Calculated properties

Ba₂LuUO₆ in Fm3̄m by r²SCAN => atomic volume 16 Å³ per atom
Lu3Co4B14 in Cmmm by r²SCAN => atomic volume 9 Å³ per atom
V3Cr4Si2B10 in Cmmm by PBE => atomic volume 8 Å³ per atom
Sr₂CuF₆ in Cmce by r²SCAN => atomic volume 15 Å³ per atom [measured: volume 14.88 Å³/atom (diffraction)]
ZrTaN in P4/nmm by r²SCAN => atomic volume 14 Å³ per atom
NaInS in P4/nmm by r²SCAN => atomic volume 25 Å³ per atom
Ba₆V₂W₂O₁₇ in R3̄m by r²SCAN => atomic volume 15 Å³ per atom
trilithium vanadate in Imma, spin-unpolarized by r2SCAN+U => atomic volume 11 Å³ per atom [measured: Li3VO4 (Pmn21): volume 10.65 Å³/atom (diffraction)]